Simulation summary

| Compound | Space group | Functional | Spin moment of U [μB] | observed |
|---|---|---|---|---|
| uranium trialuminide | Pm-3m | MS2 | 2.09 | - |
| AlB2-type uranium diboride | - | LDA | 0.00 | - |
| UN | Fm-3m | HSE06 | 1.77 | ordered moment 0.75 μB (rocksalt, for U, neutron diffraction) |